Computed values

| formula | symmetry | case | functional | result | measured |
|---|---|---|---|---|---|
| tetragonal LaSnPb2 | P4/mmm, No. 123 | - | PET-OMAD-S (machine-learned potential) | K0 48 GPa | - |
| wurtzite ZnS | P63mc | at 5 GPa | GW (G0W0@PBE) | theoretical bandgap 3.71 eV | ZnS (2H, P63mc) at ambient pressure: band gap 3.91 eV (2 K, gap at Gamma) |
| NaCl-type ScS | - | - | PBEsol | volume per atom 17.0 Å^3/atom | volume 17.23 Å³/atom (diffraction) |
| zinc-blende BeSe | F-43m | -2.25% biaxial strain in the (001) plane, other dimensions held | PBE | electron effective mass 0.34 m_0 | - |